Computed values

* tetragonal AlNiCo in I4mm: PBEsol bulk modulus B 186 GPa
* orthorhombic AlIr6Mg5 in Immm: PET-OMat-S (machine-learned potential) bulk modulus B 152 GPa
* tetragonal GaAlPt10As2 in I4/mmm: HSE06 bulk modulus B 226 GPa
* CuMnS2 in P63/mmc: MACE-MPA-0 (machine-learned potential) bulk modulus B 64 GPa
* Au7Cu in Cmmm: PET-MAD-S 1.6 (machine-learned potential) (remark: doubtful: it relaxed to a cell whose proportions differ from the given one's by over 8%) bulk modulus B 120 GPa
* Mg2GeO4 in C2/m: MACE-MPA-0+D3(BJ) (machine-learned potential) bulk modulus B 142 GPa; vs measured: Mg2GeO4 (Pnma): bulk modulus = 124.6 GPa (powder, synchrotron XRD in a diamond-anvil cell)
* tetragonal NiMg4STe4 in I-4: PET-OMat-S (machine-learned potential) bulk modulus B 40 GPa
* AlB2-type vanadium diboride: LDA bulk modulus B 316 GPa; vs measured: bulk modulus = 286 GPa
* monoclinic BiPt16P in C2/m: PBEsol bulk modulus B 230 GPa
* hexagonal ZnMgSi in P6_3/mmc: PET-OMat-S (machine-learned potential) bulk modulus B 62 GPa
* orthorhombic In2Mn3Si in Cmmm: PBEsol (remark: doubtful: the cells may differ in a second way, such as a distortion that only some of them made, so their differences needn't come from the stated change) bulk modulus B 105 GPa
* cubic InPdZrMg in F-43m: PBEsol bulk modulus B 106 GPa
* orthorhombic Ti2ZrN in Cmmm: PET-OMAD-S (machine-learned potential) bulk modulus B 122 GPa
* tetragonal AlNaTe2 in I-42d: optPBE-vdW bulk modulus B 23 GPa
* trigonal CrRbS2O8 in P-3: PBEsol bulk modulus B 29 GPa
* orthorhombic Ni3Co3FeMn in Cmmm: PBEsol bulk modulus B 188 GPa
* Zr2V2B3 in C2/m: PET-OMAD-S (machine-learned potential) bulk modulus B 140 GPa
* tetragonal Bi2CuNaO2S2 in P-4m2: MACE-MPA-0+D3(BJ) (machine-learned potential) bulk modulus B 82 GPa
* monoclinic Ta2TiHfSi8 in P2: PET-OMat-S (machine-learned potential) bulk modulus B 159 GPa
* rhombohedral Cr2Ti3 in R-3m: MACE-MPA-0 (machine-learned potential) bulk modulus B 132 GPa
* tetragonal Al4Ru5Nb in P4/mmm: r2SCAN bulk modulus B 224 GPa
* tetragonal TiNbN in P4/nmm: HSE06 bulk modulus B 226 GPa
* monoclinic NbTaLa2O8 in C2: PBEsol bulk modulus B 136 GPa
* monoclinic Zn3Cd3S2Te4 in Pm: Stillinger-Weber (force field) bulk modulus B 60 GPa
* cubic Rh6Sc2B in Fm-3m: PET-MAD-S 1.6 (machine-learned potential) bulk modulus B 203 GPa
* MnFe6Ni in Pmm2: MEAM (force field) bulk modulus B 168 GPa
* rhombohedral C6H18B3Cl6N3Ge3 in R3c: r2SCAN+D3(BJ) bulk modulus B 11 GPa
* Ga6P2BiSb3 in P3m1: SevenNet-0 (machine-learned potential) bulk modulus B 43 GPa
* tetragonal Al5Cu2Ni2Rh in P4mm: PET-OMat-S (machine-learned potential) bulk modulus B 146 GPa
* orthorhombic cadmium ferrite in Imma: PBEsol bulk modulus B 163 GPa
* Sc3Au2Zn2In2 in Cm, on the lattice of Sc3Au2Al2Zn2: SevenNet-0 (machine-learned potential) bulk modulus B 113 GPa
* orthorhombic AlIn4P2Sb3 in Imm2: r2SCAN bulk modulus B 55 GPa